Calculated properties

r2SCAN run on potassium lanthanum hafnium oxide KLaHf2O6 in #38 finished: calculated direct band gap = 4.372 eV
PBE0@PBE run on tin magnesium oxide Sn3MgO4 in #38 finished: calculated direct band gap = 3.688 eV
PBEsol run on TaVO5 in P21/m, at 3 GPa finished: calculated direct band gap = 1.729 eV
GLLB-SC run on α-CsCl in Pm-3m finished: calculated direct band gap = 9.351 eV; vs measured: band gap = 8.3 eV (CsCl type, mostly low-temperature values)
HSE06@PBE run on tin disulfide (SnS2) in #227, biaxially strained by +1.5% in the (001) plane finished: calculated direct band gap = 1.988 eV; vs measured: unstrained SnS2 (CdI2 type (C6), P-3m1): smallest direct gap = 2.88 eV (direct transition, optical absorption)
HSE06@PBE run on ordered GeS0.25Se0.75 in #6, [010] axis strained uniaxially by +0.5% finished: calculated direct band gap = 1.554 eV
GW (G0W0 from PBE) run on B3P2As in #119, [100] axis strained uniaxially by +0.5% finished: calculated direct band gap = 1.779 eV
LDA run on magnesium aluminum zirconium oxide MgAl2ZrO6 in #123 finished: calculated direct band gap = 2.706 eV
PBE0@PBE run on ordered WS1.5Se0.5, isolated sheet, biaxially strained in plane by +1% finished: calculated direct band gap = 2.787 eV
optB88-vdW run on TiSSe in #156, in the unit cell of SnSSe finished: calculated direct band gap = 0.226 eV
HSE06@PBE run on zirconium germanate (ZrGeO4) in #88 finished: calculated direct band gap = 6.103 eV
HSE06 run on manganese metasilicate (MnSiO3) in #148, in the unit cell of MnGeO3 finished: calculated direct band gap = 4.705 eV, largest single-site spin moment (m_max) = 4.590 μ_B
HSE06@PBE run on ZnSnO3 in C2/m, +2.25% shear strain between [100] and [010] finished: calculated direct band gap = 2.363 eV; vs measured: unstrained ZnSnO3 (R-3): optical gap = 3.7 eV (at an unstated temperature, by optical absorption)
HSE06@PBE run on BaSrF4 in P4/nmm finished: calculated direct band gap = 8.974 eV
PBEsol run on AlGaAs2 in P3m1 finished: calculated direct band gap = 0.698 eV
PBE+D3(BJ) run on orthorhombic ZnSiN2 in Pna21, +1.5% uniaxial strain along [100], other dimensions held finished: calculated direct band gap = 3.622 eV